orthorhombic Na₂TeO₃ [Pma2], +1.5% uniaxial strain along [100] | PET-OMAD-S (machine-learned potential) | mean atomic volume: 15.8 A^3/atom [expt.: unstrained Na2TeO3 (P21/c): volume = 14.67 Å³/atom (diffraction)]
trigonal Ge₅Si₃ [P3m1] | Tersoff (force field) | mean atomic volume: 21.6 A^3/atom
orthorhombic AlTaO₄ [Cmc2₁], +1.5% biaxial strain in the (001) plane | PET-OMat-S (machine-learned potential) | mean atomic volume: 12.4 A^3/atom [expt.: unstrained AlTaO4 (C2/m): volume = 11.73 Å³/atom (diffraction)]
Pb2ZrSnO6 [R3m] | MACE-MPA-0 (machine-learned potential) | mean atomic volume: 14.8 A^3/atom
trigonal Mg₃P₂ [P3̄m1] | DFT (PBE) | mean atomic volume: 20.2 A^3/atom [expt.: Mg3P2 (Pn-3m): volume = 20.75 Å³/atom (diffraction)]
tetragonal Sn₅S₂SeTe₂ [I4mm], at 6 GPa | DFT (PBE) | mean atomic volume: 26.1 A^3/atom
orthorhombic FeSe [Cmme] | rev-vdW-DF2 | mean atomic volume: 18.3 A^3/atom [expt.: FeSe (P4/nmm): volume = 19.68 Å³/atom (293 K, diffraction)]
rhombohedral SrTiO₃ [R3m] | DFT (PBE) | mean atomic volume: 12.3 A^3/atom [expt.: SrTiO3 (Pm-3m): volume = 11.85 Å³/atom (diffraction)]
monoclinic In₂Ga₅P₂Sb₅ [Cm] | DFT (PBEsol) | mean atomic volume: 27.4 A^3/atom
hexagonal Sc₁₂MnCoTe₄ [P6̄2m] | SevenNet-l3i5 (machine-learned potential) | mean atomic volume: 21.9 A^3/atom
CsNi2P6O18 [C2/m] | PBE+U | mean atomic volume: 14.7 A^3/atom
orthorhombic TiO₂ [C222₁] | SevenNet-0 (machine-learned potential) | mean atomic volume: 24.7 A^3/atom [expt.: TiO2 (P42/mnm): volume = 10.41 Å³/atom (diffraction)]
orthorhombic SiGe [Pmma] | DFT (PBEsol) | mean atomic volume: 21.4 A^3/atom
rhombohedral B₅N₃P₂ [R3m] | DFT (PBEsol) | mean atomic volume: 8.0 A^3/atom
orthorhombic Ti₄RhAl₇ [Pmmm] | DFT (PBEsol) | mean atomic volume: 15.4 A^3/atom
Fe2SnSi [P-6m2] | DFT (PBEsol) | mean atomic volume: 14.5 A^3/atom